Simulation summary

| Formula | Symmetry | System | Functional | Remark | Result | observed |
|---|---|---|---|---|---|---|
| tausonite (SrTiO₃) | - | - | PBE+U | doubtful: it includes the strain energy of another functional's geometry | energy relative to the Amm2 structure -1.47 meV/atom | - |
| Zr₃Si₃N₈ | Pm | - | GGA-PBEsol | - | mean distance from the Zr site to its 4 nearest neighbours 2.047 Å | - |
| MnVN₂ | R3̄m | ε_[112̄0] = -1%, uniaxial | GGA-PBE | - | net moment 0.8 μB/atom | - |
| hcp Cd | P6₃/mmc | - | DFT-LDA | - | density of states within about 0.2 eV of the Fermi level 0.246 states/eV per atom; mean Fermi velocity 13.16 10⁵ m/s | - |
| Ta₄GeC₃ | P4̄3m | - | PET-OMat-S (machine-learned potential) | - | lowest optical phonon at the zone centre (negative if imaginary) 80.88 cm⁻¹ | - |
| InGaSe2 | P4/ncc | - | GGA-PBEsol | doubtful: it includes the strain energy of another functional's geometry | energy relative to the Cm structure 3.02 meV/atom | - |
| RbCuAlN₂ | P4̄m2 | - | GGA-PBEsol | doubtful: it includes the strain energy of another functional's geometry | energy of formation -0.1 eV/atom | - |
| PbSrHf₂O₆ | Pmm2 | - | r2SCAN meta-GGA | doubtful | hole mass (harmonic mean over directions) 1.789 m_e | - |
| SrPbZrHfO₆ | I4̄ | - | GGA-PBE | - | volume 14 Å³/atom | - |
| tetragonal PbTiO₃ | - | (100) biaxial strain, ε = -0.75% | WC | without LO-TO splitting | top optical phonon 582 cm-1 | unstrained PbTiO3 (tetragonal, P4mm): highest zone-centre phonon = 794 cm⁻¹ (single crystal, A1(LO3) mode, Raman) |
| ThO2 | Fm-3m | - | SevenNet-l3i5 (machine-learned potential) | - | volume 15 Å³/atom | volume = 14.57 Å³/atom (diffraction) |
| Ga₃P₂As | C222₁ | - | GLLB-SC | - | theoretical band gap 1.9 eV | - |
| PbCdS2 | P3m1 | at 4.5 GPa | PBE0 | - | theoretical smallest direct gap 3.084 eV | - |
| wurtzite AlAs | P63mc | on the lattice of GaAs | GGA-PBE | - | lowest optical phonon at the zone centre (negative if imaginary) 72.38 cm⁻¹ | - |
| Pb2ZrTiO6 | P4mm | +2.4% biaxial strain in the (001) plane, other dimensions held | GGA-PBEsol | - | theoretical smallest direct gap 2.015 eV | - |
| GeTi3O8 | P312 | -4.5% uniaxial strain along [0001] | rigid-ion Morse (force field) | without LO-TO splitting | top optical phonon 1053 cm-1 | - |
| ThNi₂Ge₂ | I4/mmm | (001) biaxial strain, ε = -0.75% | r2SCAN meta-GGA | - | volume 17 Å³/atom | - |
| CsMn₂P₂ | I4/mmm | (100)-layered antiferromagnetic order | GGA-PBEsol | - | density of states within about 0.4 eV of the Fermi level 0.824 states/eV per atom; largest spin moment on one atom 2.182 μB; energy relative to the ferromagnetic start 87.02 meV per Mn atom | CsMn2P2 (I4/mmm): ordered moment = 2.94 μB (for Mn, 3.5 K, neutron powder diffraction) |
| 2H-Si | - | (0001) biaxial strain, ε = -0.75% | GGA-PBEsol | doubtful | mean electronic relative permittivity 13.42 | unstrained Si (diamond, Fd-3m): electronic permittivity = 12 |
| Cu₂InGaO₄ | C2/m | - | r2SCAN meta-GGA | - | mean electron mass 0.48 m_e | - |
| Hf3Se4Te2 | P-3m1 | - | PBE+D3(BJ) | - | density of states within about 0.2 eV of the Fermi level 0.205 states/eV per atom | - |
| Hg3S2Se | C2 | +1% biaxial strain in the (001) plane | PET-OMAD-S+D3(BJ) (machine-learned potential) | - | volume 22 Å³/atom | - |
| Fe₁₄CoNi | Cmmm | (001) biaxial strain, ε = -0.5% | GGA-PBE | - | lattice constant a 5.660 Å; lattice constant b 8.015 Å; lattice constant c 8.088 Å; density 8.141 g/cm³; mean distance to the nearest neighbour 2.452 Å; shortest distance from Co to its first shell of neighbours 2.451 Å | - |
| ScH₂F | P4/mmm | - | revTPSS | - | mean electron mass 1.01 m_e | - |
| Ga₃AlAs₄ | P4̄m2 | (001) biaxial strain, ε = +2% | PET-OMat-S (machine-learned potential) | - | energy relative to the unstrained cell 5.877 meV/atom; mean in-plane stress, positive in tension 1.932 GPa | - |
| WCoCuAl | P4mm | ε_[100] = +2%, uniaxial | GGA-PBEsol | - | density of states within about 0.2 eV of the Fermi level 0.561 states/eV per atom; mean Fermi velocity 3.580 10⁵ m/s; energy relative to the unstrained cell 2.525 meV/atom; uniaxial stress, positive in tension 3.201 GPa | - |
| GaAlAsSb | R3m | -1.5% biaxial strain in the (0001) plane | HSE06@PBE | - | theoretical band gap 0.9 eV | - |
| B2 NiSi | Pm3̄m | - | GGA-PBEsol | - | volume 11 Å³/atom | NiSi (Pnma): volume = 12.09 Å³/atom (diffraction) |
| AuSbO₂ | R3̄m | - | GGA-PBE | - | lattice constant a 3.651 Å; lattice constant c 18.44 Å; density 8.208 g/cm³; mean distance to the nearest neighbour 2.114 Å | - |
| CuSbCl₄ | C2/m | - | PET-OMat-S+D3(BJ) (machine-learned potential) | without LO-TO splitting | top optical phonon 246 cm-1 | - |
| Pd₂CrNiO₄ | P2/m | - | SevenNet-0 (machine-learned potential) | without LO-TO splitting | top optical phonon 555 cm-1 | - |
| Sn3As4 | P-43m | - | revTPSS | - | bulk modulus 41 GPa | - |